Computed values

Compound	Space group	Case	Method	V/N [Å³ per atom]	lab value
InMnF₄	I4/mcm	-	PBE+U	16.2	-
fcc Ir	Fm-3m	at 10 GPa	r²SCAN	14.0	Ir (Fm-3m) at ambient pressure: volume 14.15 Å³/atom (diffraction)
AgAl	R3̄m	-	PBE	17.0	-
AlB2-type ZrB2	P6/mmm	-2.4% biaxial strain in the (0001) plane	rSCAN	9.9	unstrained ZrB2 (P6/mmm): volume 10.18 Å³/atom (diffraction)
Ho₂Mn₃Pd₃	P6₃/mmc	-	PBE	17.4	-
Au₃AsSe₄	I4̄2m	-	PBE	26.5	-
chalcopyrite copper aluminum sulfide	-	ε_[001] = -1%, uniaxial	PBE	18.9	unstrained CuAlS2 (I-42d): volume 18.57 Å³/atom (diffraction)
NaCl-type tin monotelluride	-	pressurized to 1 GPa	LDA	29.9	SnTe (Fm-3m) at ambient pressure: volume 31.55 Å³/atom (diffraction)
DyFeCo₄	P6̄m2	-	PBEsol	13.1	-
ordered InP₀.₅As₀.₅	P4̄m2	-	PBEsol	26.7	-
BaCaAsI	Pmm2	-	PET-OMAD-S (machine-learned potential)	46.4	-
Zn2HfSnO6	P21/c	-	MACE-MPA-0 (machine-learned potential)	11.5	-
BaMg₂Bi₂	P3̄m1	-	PET-OMAD-S+D3(BJ) (machine-learned potential)	31.7	volume 33.63 Å³/atom (diffraction)
In3Cu5O4	P2	-	PBE	17.3	-
TiWN	Cmmm	-	PBE	12.4	-
Ti2TaWAl8	Imm2	-0.75% uniaxial strain along [100]	PBEsol	15.4	-
AgHgIn₆	P6̄m2	-1% equibiaxial strain in (0001)	PBEsol	23.7	-
SrPbZrSnO₆	I4̄	-	PBE	14.1	-
WO₃ (tungstic oxide)	Cmcm	+2.4% equibiaxial strain in (010)	vdW-DF-cx	14.4	unstrained WO3 (P21/c): volume 13.22 Å³/atom (diffraction)
LaCeH6	R-3m	-2.4% biaxial strain in the (11-20) plane	PET-OMat-S (machine-learned potential)	10.1	-
diamond cubic Si	Fd-3m	-	Tersoff (force field)	20.0	volume 20.02 Å³/atom (diffraction)
TiReS₂Te₂	P6̄m2	pressurized to 1 GPa	rev-vdW-DF2	21.5	-
fcc palladium	-	-	r²SCAN	15.0	volume 14.71 Å³/atom (diffraction)
ordered NiGe₀.₂₅Si₀.₇₅	Pmc2₁	-	PBEsol	12.1	-